With r2SCAN+SOC, we obtain for Pt₃Zn (#69) a mean atomic volume of 15 Å³/atom. In the lab, Pt3Zn (Pm-3m) shows a volume of 14.75 Å³/atom (diffraction). With DFT-r2SCAN, we obtain for ScSn2TaO6 (Amm2) a mean atomic volume of 14 Å³/atom. Calculations on MgV₂O₂F₈ (#12) with DFT (LDA) yield a mean atomic volume of 13 Å³/atom. Calculations on Na₄Ba₃SrAs₄ (#215) with CAM-B3LYP yield a mean atomic volume of 34 Å³/atom. With DFT (LDA), we obtain for Ta₂Ga (#194) a mean atomic volume of 16 Å³/atom. With WC, we obtain for CaCdSn (#186) a mean atomic volume of 25 Å³/atom. Calculations on GaIn4As4N (Imm2) with DFT-HSE06 yield a mean atomic volume of 24 Å³/atom. Calculations on CdPbSeTe (#156) (pressurized to 1.5 GPa) with r2SCAN+rVV10 yield a mean atomic volume of 32 Å³/atom. With r2SCAN+D3(BJ), we obtain for AgZnPO₄ (#82) (-0.8% equibiaxial strain in (001)) a mean atomic volume of 14 Å³/atom. In the lab, unstrained AgZnPO4 (P21/c) shows a volume of 14.08 Å³/atom (296 K, diffraction). Calculations on CsKNa₂Te₂ (#99) with PET-OMat-S (machine-learned potential) yield a mean atomic volume of 39 Å³/atom. With DFT-r2SCAN, we obtain for B1 AlN a mean atomic volume of 8 Å³/atom. In experiments on AlN (P63mc), the volume is 10.43 Å³/atom (diffraction). Calculations on ZrCdGa2 (P4/mmm) (at 1.5 GPa) with DFT-HSE06 yield a mean atomic volume of 18 Å³/atom. Calculations on CdZn₃SeTeS₂ (#25) with DFT-r2SCAN yield a mean atomic volume of 24 Å³/atom. With mBEEF, we obtain for Ca₄PNBr₂ (#10) a mean atomic volume of 25 Å³/atom. Calculations on In₄PAsSb₂ (#82) with BEEF-vdW yield a mean atomic volume of 33 Å³/atom. With DFT-r2SCAN, we obtain for In₄Co₄BiSb₃ (#215) a mean atomic volume of 20 Å³/atom.